Simulation summary

Sn3Mn5Zr2 [P3m1, trigonal] | r2SCAN | calculated bandgap 0.00 eV
Zr3Fe3Mn2Y4Ca4O24 [Cc, monoclinic] | HSE06 | calculated bandgap 2.40 eV
InZnCdLiTe4(102) [I-4, tetragonal] | r2SCAN | E_surf 0.33 J/m2
Sr2O(O3) [Cmcm] | r2SCAN | atomic volume 16.1 Å³/atom; vs expt.: Sr2O(O3) (I4/mmm): volume = 13.76 Å³/atom (diffraction)
Nb4B [P42/mnm, tetragonal] | r2SCAN | theoretical density 8.17 g/cm³ | E_compound − E_competing phases 55 meV atom⁻¹ | cohesive energy (E_coh) 6.69 eV atom⁻¹ | D(E_F) 0.82 per eV per atom
GeTaO4 [Fmm2, orthorhombic] | r2SCAN | theoretical density 7.04 g/cm³ | E_compound − E_competing phases 20 meV atom⁻¹ | cohesive energy (E_coh) 6.33 eV atom⁻¹
BiSc2Se5 [R-3m] | r2SCAN+rVV10 | atomic volume 26.0 Å³/atom
Au5Ti2As2 [I4/mmm, tetragonal] | r2SCAN+rVV10 | formation energy per atom -0.26 eV atom⁻¹
Mn2Si3O8 [P-4, tetragonal] | r2SCAN+U | net magnetization 0.00 Bohr magnetons per atom
MoNi3O6 [R-3, rhombohedral] | r2SCAN+U | net magnetization 0.00 Bohr magnetons per atom
Co2Fe8Ba3K2As10 [C2/m, monoclinic] | r2SCAN | net magnetization 0.00 Bohr magnetons per atom
orthorhombic gallium ferrite | r2SCAN+U | incompressibility 193 GPa; vs expt.: bulk modulus = 226 GPa (Pc2_1n)
TaAl2ZnS6 [P21/c, monoclinic] | r2SCAN+rVV10 | net magnetization 0.00 Bohr magnetons per atom
Zr3Nb4N8 [Cm] | r2SCAN | atomic volume 11.8 Å³/atom
Mn2TiO6 [Pnc2] | r2SCAN+U | rigidity modulus 126 GPa | Young's modulus 320 GPa
AlBe4Mn [P63mc, hexagonal] | r2SCAN | formation energy per atom -0.18 eV atom⁻¹
Nb4TiS8(0001) [P63/mmc, hexagonal] | r2SCAN | E_vac − E_F 3.82 eV
Fe2PbO4 [P1, triclinic] | HSE06 | atomic volume 17.0 Å³/atom
perovskite TiYO3 | r2SCAN+U | atomic volume 11.6 Å³/atom; vs expt.: volume = 11.47 Å³/atom (127 K, diffraction)
Cr2BaS5 [Fd-3m, cubic] | r2SCAN | net magnetization 0.50 Bohr magnetons per atom
In2BaGe2As2 [R-3m, rhombohedral] | r2SCAN | atomic volume 28.1 Å³/atom
NiMg3O4 [Pm-3m, cubic] | r2SCAN | atomic volume 9.2 Å³/atom
NiHfAs2 [Pbam, orthorhombic] | r2SCAN+rVV10 | net magnetization 0.00 Bohr magnetons per atom
NbTi2NiN5 [Cmcm, orthorhombic] | r2SCAN | calculated bandgap 0.27 eV
Ru3Ge2 [P21, monoclinic] | r2SCAN | theoretical density 10.53 g/cm³ | E_compound − E_competing phases 60 meV atom⁻¹ | cohesive energy (E_coh) 5.49 eV atom⁻¹ | D(E_F) 0.51 per eV per atom
Be2SiC2 [P-4m2] | r2SCAN+rVV10 | rigidity modulus 232 GPa | Young's modulus 515 GPa
InCoCuO4 [Imma, orthorhombic] | r2SCAN+U | atomic volume 11.4 Å³/atom
Ru2TiO6 [P42/mnm, tetragonal] | HSE06 | Heyd–Scuseria–Ernzerhof (HSE06) bulk modulus B 269 GPa | HSE06 shear modulus G 117 GPa | E (HSE06) 306 GPa
VHfSr2C2N2 [P63/mmc, hexagonal] | r2SCAN | largest site-resolved magnetic moment 0.38 μ_B | saturation magnetic polarisation J_s 0.00 T | modulus of the electron spin polarization P(E_F) 0.00 % | energy of the lowest non-ferromagnetic order relative to the ferromagnetic state -9 meV per magnetic atom
Co2LiF6 [C2, monoclinic] | r2SCAN+U | net magnetization 0.11 Bohr magnetons per atom
InAg3GeO5 [P-1, triclinic] | r2SCAN | formation energy per atom -1.03 eV atom⁻¹
CeIr2 [Fd-3m], no spin | r2SCAN | formation energy per atom -0.82 eV atom⁻¹